{"formula": "IrHf2VO8", "sg": "Cmm2", "xc": "LDA", "density of states N(E) averaged over approximately E_F ± 0.4 eV [states/eV per atom]": 0.200}
{"formula": "Ga₃AlN₄", "sg": "P4̄3m", "case": "biaxial ε_∥ = +2%, (110) plane", "xc": "LDA", "computed lowest direct bandgap [eV]": 2.178, "observed": "Ga3AlN4 (alloy, P63mc): band gap = 3.95 eV (film, 106 nm, 300 K, spectroscopic ellipsometry)"}
{"formula": "rock salt BaO", "sg": "Fm3̄m", "case": "at 2 GPa", "xc": "PBE+SOC", "orientationally averaged effective hole mass (harmonic average) [m_e]": 0.981}
{"formula": "GaAlO₃", "sg": "R3c", "xc": "PBE", "E_f [eV per atom]": -2.37}
{"formula": "TaAl", "sg": "P4/mmm", "case": "uniaxial [001] strain of -1%", "xc": "PBE", "lowest zone-centre optic mode frequency (negative when imaginary) [cm^-1]": 213.2}
{"formula": "Li₃NbS₄", "sg": "P4̄3m", "case": "biaxial ε_∥ = +0.75%, (001) plane", "xc": "optB88-vdW", "remark": "without LO-TO splitting", "maximum zone-center phonon frequency (no LO-TO splitting) [cm^-1]": 481}
{"formula": "La2YLuO6", "sg": "Pm", "xc": "PBE", "volume per atom [Å3/atom]": 15.0}
{"formula": "ErNbO₄", "sg": "I4̄m2", "case": "biaxial ε_∥ = +4.5%, (001) plane", "xc": "PBEsol", "spin polarization near the Fermi level [%]": -100, "highest spin magnetic moment among all atomic sites [μ_B]": 2.854, "energy difference ΔE with respect to the unstrained lattice [meV atom⁻¹]": 46.09, "mean in-plane stress σ_∥ (positive = tensile) [GPa]": 11.05}
{"formula": "GaAl₅P₃As₃", "sg": "P3m1", "case": "at 4 GPa", "xc": "r2SCANh", "computed band gap [eV]": 2.06}
{"formula": "BaCaSn₂O₆", "sg": "P4/mmm", "case": "biaxial ε_∥ = -1.6%, (001) plane", "xc": "LDA", "mean in-plane stress σ_∥ (positive = tensile) [GPa]": -6.526}
{"formula": "GeSiO4", "sg": "Cmmm", "case": "+2% uniaxial strain along [010]", "xc": "PBE", "lowest zone-centre optic mode frequency (negative when imaginary) [cm^-1]": 183.5, "direction-averaged optical dielectric constant": 3.985}
{"formula": "Mg3SbBi", "sg": "P3m1", "case": "-1.6% biaxial strain in the (0001) plane", "xc": "MACE-MPA-0 (machine-learned potential)", "remark": "without LO-TO splitting", "maximum zone-center phonon frequency (no LO-TO splitting) [cm^-1]": 230}
{"formula": "AlN", "xc": "GW (G0W0@PBE)", "computed band gap [eV]": 5.62, "observed": "band gap = 6.2 eV (2H, direct)"}
{"formula": "hexagonal HfB₂", "xc": "PBEsol", "remark": "without LO-TO splitting", "maximum zone-center phonon frequency (no LO-TO splitting) [cm^-1]": 820}
{"formula": "Ag₂PdPbO₄", "sg": "I4̄m2", "xc": "r2SCAN", "density of states N(E) averaged over approximately E_F ± 0.2 eV [states/eV per atom]": 0.401}
{"formula": "Fe₂Co₃Ni₃", "sg": "P4mm", "case": "uniaxial [110] strain of -2.25%", "xc": "PBEsol", "net spin moment [μB/atom]": 1.45}